First-principles data

trigonal Be2Al3PN6 [P31m] by DFT-HSE06 -> calculated smallest direct gap 6.42 eV
LuNb3O6 [P-62m] by DFT-r2SCAN -> calculated smallest direct gap 1.70 eV
trigonal tungsten sulfoselenide [P321] by DFT-HSE06 -> calculated smallest direct gap 1.72 eV; vs experiment: WSeS (alloy, P63/mmc): optical gap = 1.77 eV (1 layer, micro-photoluminescence peak)
Mg7Zn2As2Te6 [P-4m2] by DFT-HSE06 -> calculated smallest direct gap 1.62 eV
rhombohedral KZnRhSe3 [R3m] by DFT-HSE06 -> calculated smallest direct gap 2.17 eV, calculated band gap including spin-orbit coupling 1.85 eV, calculated density 5.39 g cm⁻³, E_compound − E_competing phases 14 meV per atom
orthorhombic SrGdScZrS6 [Pmc2_1] by DFT-HSE06 -> calculated smallest direct gap 1.02 eV
monoclinic tantalum pentoxide [C2/m] by DFT-HSE06 -> calculated smallest direct gap 4.51 eV, calculated band gap including spin-orbit coupling 3.74 eV; vs experiment: Ta2O5 (Amm2): band gap = 4.0 eV (powder, diffuse reflectance); Ta2O5 (phase not stated): band gap = 4.2 eV (300 K)
monoclinic silicon disulfide [P2_1/c] by DFT-HSE06 -> calculated smallest direct gap 4.52 eV
tetragonal Cd3TeSe2 [I-4m2] by DFT-HSE06 -> calculated smallest direct gap 1.36 eV, calculated band gap including spin-orbit coupling 1.13 eV
rhombohedral LiZn2VMoO8 [R3] by DFT-HSE06 -> calculated smallest direct gap 4.72 eV
MgScBO4 [Pnma] by DFT-HSE06 -> calculated smallest direct gap 6.60 eV
orthorhombic Cd4Te3Se [Pmn2_1] by DFT-HSE06 -> calculated smallest direct gap 1.50 eV, calculated band gap including spin-orbit coupling 1.25 eV
orthorhombic Zn2SnGeN4 [Pmn2_1] by DFT-HSE06 -> calculated smallest direct gap 1.97 eV, calculated band gap including spin-orbit coupling 1.97 eV
orthorhombic MgHgSe2 [Pmn2_1] by r²SCAN+rVV10 -> calculated smallest direct gap 0.89 eV
rhombohedral Sr3N2H4 [R-3m] by DFT-HSE06 -> calculated smallest direct gap 3.38 eV, calculated band gap including spin-orbit coupling 3.16 eV
monoclinic Hg2Cd3O4(OH)Cl [C2/m] by DFT-HSE06 -> calculated smallest direct gap 2.00 eV
orthorhombic Ba3InAs3 [Pnma] by DFT-HSE06 -> calculated smallest direct gap 1.05 eV
orthorhombic lead uranate [Pbcm] by HSE06+D3 -> calculated smallest direct gap 3.17 eV, calculated band gap including spin-orbit coupling 2.81 eV, calculated density 9.52 g cm⁻³, E_compound − E_competing phases -64 meV per atom
CaHfSiO5 [C2/c] by DFT-HSE06 -> calculated smallest direct gap 6.73 eV
tetragonal La6Zn2O6Te2Se3 [I-4m2] by HSEsol -> calculated smallest direct gap 2.35 eV, calculated density 6.40 g cm⁻³
tetragonal NaLiBe3O4 [I4_1/a] by DFT-HSE06 -> calculated smallest direct gap 7.87 eV
Li2CaMgAl2N4 [P21] by DFT-HSE06 -> calculated smallest direct gap 4.37 eV
rhombohedral gadolinium oxide [R-3c] by DFT-HSE06 -> calculated smallest direct gap 5.81 eV; vs experiment: Gd2O3 (C2/m): optical gap = 5.1 eV (roughly, at an unstated temperature, by electron energy-loss spectroscopy, on a thinned polycrystal)
monoclinic K16CoMo7O32 [Pm] by r²SCAN+U -> calculated smallest direct gap 0.72 eV